Computed values

Crystal; Symmetry; Case; Method; Calculated band gap [eV]; measured
MgZnHf₂O₆; R3, No. 146; biaxially strained by -0.5% in the (112̄0) plane; DFT (PBEsol); 4.22; -
γ-TeO₂; -; -; HSE06@PBE; 4.06; TeO2 (P41212): band gap = 3.58 eV (powder, 295 K, diffuse reflectance)